{"compound": "LiMnPO4", "space_group": "Pnma", "method": "HSE06+D3", "remark": "D3 may have made this false", "static ε_r": 9}
{"compound": "tetragonal tungsten disilicide", "observed": "formation enthalpy = -22.2 kcal/mol (298 K, listed as formation energy)", "method": "r²SCANh", "formation energy per atom [eV/atom]": -0.3}
{"compound": "Cr2(SO4)3", "space_group": "R-3", "method": "vdW-DF2", "local spin moment on Cr [μ_B]": 2.40}
{"compound": "Cd₄As₂I₃", "space_group": "Pa-3, cubic", "system": "geometry from r2SCAN plus rVV10 nonlocal correlation", "method": "DFT-HSE06", "theoretical minimum direct band gap [eV]": 2.24}
{"compound": "manganese aluminate spinel", "space_group": "Fd-3m, cubic", "observed": "a = 8.258 Å (galaxite, spinel, 298 K, X-ray diffraction)", "method": "DFT-PBE", "lattice constant a [angstrom]": 8.268}
{"compound": "BaLiB₉O₁₅", "space_group": "R-3c, rhombohedral", "observed": "a = 10.964, c = 17.033 Å (293 K, diffraction)", "method": "LAK", "lattice constant a [angstrom]": 11.066, "cell parameter along the c axis [angstrom]": 16.954}
{"compound": "NbBr5", "space_group": "P-1", "observed": "NbBr5 (phase not stated): formation enthalpy = -556.4 kJ/mol (298 K)", "method": "r²SCAN+D3", "formation energy per atom [eV/atom]": -1.0}
{"compound": "osmium tetroxide (OsO₄)", "space_group": "C2/c, monoclinic", "observed": "OsO4 (C2): volume = 16.43 Å³/atom (diffraction)", "method": "vdW-DF3-opt2", "mean atomic volume [Å3/atom]": 16}